DFT results

formula	symmetry	case	method	remark	result	measured
Mn3Ge (0001) surface	P63/mmc, No. 194	thickness t = 8.3 Å	GGA-PBE	-	density of states within about 0.2 eV of the Fermi level 1.175 states/eV per atom; spin polarisation near the Fermi level -2.19 %; largest spin moment on one atom 2.493 μB	-
zinc-blende CdTe	F-43m	(110) surface, 11.7 Å film	LDA	-	ionization energy 5.35 eV	ionisation energy 5.78 eV ((110) face)
Al3PN2 (110) surface	Cmc21, No. 36	thickness t = 10.1 Å	LDA	doubtful: it includes the strain energy of another functional's geometry	surface energy 1.50 J/m²	-
ordered Si0.5Ge0.5 (001) surface	Pnma, No. 62	H-terminated 3.4 Å slab	GGA-PBE	-	calculated smallest direct gap 1.432 eV	-
Al3PAsSb (010) surface	Cm, No. 8	thickness t = 4.1 Å	GGA-PBEsol	-	surface energy 0.63 J/m²	-
SnGeCSi5	P1, No. 1	-	GGA-PBEsol	-	density of states within about 0.4 eV of the Fermi level 0.174 states/eV per atom	-
HfZrCSi	Pmc21, No. 26	-	GGA-PBEsol	doubtful: the cell and its end members may not have kept one structure	energy of mixing from Zr2CSi and Hf2CSi in the Pmc21 structure -0.818 meV/atom	-
NbWS2Se2	P3m1	-	r²SCAN	doubtful: it includes the strain energy of another functional's geometry	formation energy -0.91 eV per atom	-
Ga3PAs2	P63mc, No. 186	-	r²SCAN	doubtful: it includes the strain energy of another functional's geometry	formation energy -0.46 eV per atom	-
Al3As2Sb (11-20) surface	P3m1, No. 156	thickness t = 6.2 Å	GGA-PBEsol	-	mean distance to the nearest neighbour 2.486 Å; distance between the film's outermost nuclei 4.970 Å; shortest distance between two atoms 2.431 Å	-
RuCu2Al6	Cmmm, No. 65	Pb substituting for Al (Pb(Al)) (next to 2 Cu and 2 Ru), 8.33% Pb substitution	GGA-PBEsol	doubtful	lattice constant b 17.60 Å	-
rhombohedral MoS2	-	nanosheet, layer number N = 1	r2SCAN+D3(BJ)	doubtful	hole mass (harmonic mean over directions) 2.839 m_e	-
Cd2HgZn2S5	R3m	(11-20) surface, 6.0 Å film	r²SCAN	-	calculated smallest direct gap 2.241 eV	-
MgNiO2	P4/mmm, No. 123	-	GGA-PBEsol	-	volume 8.9 Å³ per atom	-
In2NAs (100) surface	Pmn21, No. 31	thickness t = 5.8 Å	r²SCAN	-	calculated band gap 0.86 eV	-
hexagonal LiO	P63/mmc	-	GGA-PBEsol	-	lattice constant a 3.125 Å; lattice constant c 7.558 Å; density 2.383 g/cm³; mean distance to the nearest neighbour 1.787 Å; mean distance from O to its nearest neighbour 1.531 Å	a = 3.183, c = 7.726 Å (diffraction), density 2.31 g/cm³ (hexagonal, 298 K)
WAl5	P6322, No. 182	neutral vacancy on the Al sublattice (V(Al)) (site 1 of 3), 36-site supercell	LDA	-	density of states within about 0.4 eV of the Fermi level 0.268 states/eV per atom	-
PtNiGeSi (110) surface	P4mm, No. 99	thickness t = 4.8 Å	GGA-PBE	-	work function 4.75 eV	-
ordered NiGe0.5Si0.5	Pmc21, No. 26	-	GGA-PBEsol	-	lowest optical phonon at the zone centre (negative if imaginary) 127.3 cm⁻¹	-
ZrOs	Pm-3m, No. 221	-	GGA-PBE	-	lattice constant a 3.282 Å	a = 3.263 Å (diffraction)
BAs	P63/mmc, No. 194	nanosheet, layer number N = 1	r²SCAN	-	electron affinity 4.13 eV	-
ordered Cd0.25Mg0.75Se0.25S0.75	Pmm2, No. 25	-	GGA-PBEsol	-	formation energy -1.18 eV per atom	-
IrNiGaBi	Pmn21, No. 31	-	PET-OMat-S (machine-learned potential)	-	volume 18.3 Å³ per atom	-
ordered Mg0.5Zn0.5Se0.25Te0.75	Pm, No. 6	-	GGA-PBEsol	-	density 4.595 g/cm³; mean distance to the nearest neighbour 2.604 Å; lattice constant a 7.469 Å; lattice constant b 4.326 Å; lattice constant c 7.585 Å; β of the conventional cell 109.0 °	-
MnInAlO4	Imma, No. 74	-	GGA-PBEsol	not the ground state	lattice constant a 5.902 Å; lattice constant b 6.237 Å; lattice constant c 8.661 Å	-
PtPdSi2 (010) surface	P21/m, No. 11	thickness t = 5.3 Å	LDA	-	calculated band gap 0.00 eV	-
β-Si3N4 (0001) surface	-	thickness t = 5.8 Å	HSE06@PBE	-	ionization energy 7.08 eV	-
ordered W0.75Mo0.25Si2	P2/m, No. 10	neutral C interstitial (C(i)), vs. pure elements, 24 atoms/cell	GGA-PBEsol	-	formation energy 4.41 eV	-
rock-salt HfN (001) surface	-	thickness t = 13.5 Å	GGA-PBE	-	work function 2.29 eV	HfN (Fm-3m): work function 3.7 eV
Ga2AlSbAs2	I-4m2	(100) surface, 4.1 Å film	r²SCAN	-	surface energy 0.55 J/m²	-
ordered BiSbS1.5Te1.5	C2/m, No. 12	-	MACE-MPA-0+D3(BJ) (machine-learned potential)	-	shear modulus (Hill average) 14.50 GPa; Young's modulus (Hill average) 37.46 GPa; Poisson's ratio (Hill average) 0.292	-
Ga2AlIn3P4As2	Cm, No. 8	-	PBE0@PBE	-	calculated band gap 2.12 eV	-